With HSE06@PBE, we obtain for the (112̄0) surface plane of gallium aluminum phosphide GaAlP₂ (P3m1) (7.7 Å film) an ionisation energy of 6.15 eV.
With r²SCAN, we obtain for the (0001) surface of Lu2S3 (R-3c) (6.0 Å film) an ionisation energy of 4.88 eV.
Calculations on a (010) film of Ga2Se3 (about 12 Å thick, with S for the outermost Se) with PBE yield an ionisation energy of 5.52 eV.
Calculations on the (112̄0) surface plane of ZnHgSTe (P3m1) (4.3 Å film) with HSE06+D3(BJ) yield an ionisation energy of 6.31 eV.
With r2SCAN+D4, we obtain for an ultrathin sheet of rhombohedral antimony triselenide (1 layer) an ionisation energy of 5.57 eV. In experiments on Sb2Se3 (orthorhombic, Pbnm setting, Pnma), the ionisation energy is 5.13 eV ((100) face, XPS valence band edge and secondary electron cut-off).
Calculations on an ultrathin sheet of boron nitride (P6̄m2) (3 layers) with PBEsol yield an ionisation energy of 5.85 eV.
With PBEsol+D3(BJ), we obtain for the (110) surface plane of cadmium mercury telluride CdHgTe₂ (Pmc2₁) (11.9 Å film) an ionisation energy of 5.06 eV.
With PBEsol, we obtain for the (100) surface plane of tin silicide SnSi₃ (Pmn2₁) (4.0 Å film, hydrogen-capped) an ionisation energy of 5.01 eV.
Calculations on a (110) film of BeSnP2 (about 10 Å thick (on the ordered crystal's own axes)) with r²SCAN yield an ionisation energy of 5.42 eV.
With HSE06@PBE, we obtain for an ultrathin sheet of MoSSe (Pm) (2 layers) (remark: doubtful) an ionisation energy of 5.41 eV.
Calculations on the (112̄0) surface plane of wurtzite indium(III) phosphide (4.2 Å film) with PBE yield an ionisation energy of 5.59 eV. Experiment gives InP (F-43m) an ionisation energy of 5.7 eV (sum of gap and electron affinity).
Calculations on the (110) surface of zinc-blende GaP (F-43m) (15.4 Å film) with MS2 yield an ionisation energy of 5.57 eV. In the lab, it shows an ionisation energy of 5.98 eV (single crystal, (110) face, 1x1 surface).
Calculations on a (110) thin film of indium(III) arsenide (about 9 Å thick, with Sb for the outermost As) with r2SCAN+rVV10 yield an ionisation energy of 4.68 eV.
Calculations on the (100) surface of BAl2As2Sb (Imm2) (3.9 Å film) with PBE+D3(BJ) yield an ionisation energy of 5.36 eV.
With HSE06@PBE, we obtain for an ultrathin sheet of 2H-tungsten disulphide (P6₃/mmc) (5 layers) an ionisation energy of 5.33 eV. In the lab, WS2 (R3m) shows an ionisation energy of 5.74 eV (film, 1 layer).
With PBE+D3(BJ), we obtain for the (112̄0) surface plane of rhombohedral aluminium carbide (6.7 Å film) an ionisation energy of 4.64 eV.
Calculations on the (110) surface plane of SnSSe (Imma) (10.6 Å film) with LDA yield an ionisation energy of 6.02 eV.
With PBE, we obtain for the (100) surface plane of tetragonal zirconium oxysulfide (P4/nmm) (14.4 Å film) an ionisation energy of 5.89 eV.
Calculations on an ultrathin sheet of Hg₂PI (R3m) (2 layers) with vdW-DF-cx (remark: doubtful: the k-points may have missed a band edge, or a crossing of bands) yield an ionisation energy of 3.61 eV.
With HSE06@PBE, we obtain for a sheet of Mo2Se3Te (remark: doubtful) an ionisation energy of 5.06 eV.
With HSE06@PBE, we obtain for the (112̄0) surface plane of Ge₂STe (R3m) (10.0 Å film) an ionisation energy of 4.91 eV.
Calculations on the (112̄0) surface plane of Ga₂AlSbAs₂ (P3m1) (4.1 Å film) with r²SCAN yield an ionisation energy of 5.47 eV.
Calculations on an ultrathin sheet of magnesium tin oxide MgSn₃O₄ (I4mm) (2 layers) with rev-vdW-DF2 (remark: doubtful) yield an ionisation energy of 5.33 eV.
With PBEsol, we obtain for the (010) surface of Cd3HgZnTe5 (Cm) (9.1 Å film) an ionisation energy of 5.18 eV.
Calculations on an ultrathin sheet of Si₄H (with F for the outermost H) with HSE06@PBE yield an ionisation energy of 6.91 eV.
With vdW-DF-cx, we obtain for a (112̄0) thin film of HfSiC₂ (about 10 Å thick (on the ordered crystal's own axes)) an ionisation energy of 3.52 eV.
With r²SCAN, we obtain for the (001) surface of α-MgH2 (P42/mnm) (6.0 Å film) an ionisation energy of 5.95 eV.
Calculations on the (001) surface plane of Al₄SiO₈ (C2/m) (7.4 Å film) with LDA yield an ionisation energy of 6.95 eV.
With PBE, we obtain for the (001) surface plane of yttrium niobate (P2₁) (5.3 Å film) an ionisation energy of 3.58 eV.
With rVV10, we obtain for a sheet of GeSb2Se2Te2 (remark: doubtful) an ionisation energy of 5.92 eV.
With rev-vdW-DF2, we obtain for a (010) film of PbGeO4 (about 10 Å thick ({110} on the underlying tetragonal axes)) an ionisation energy of 7.32 eV.
Calculations on an ultrathin sheet of Mg₂Sb₂SeS₅ with PBE (remark: doubtful) yield an ionisation energy of 6.20 eV.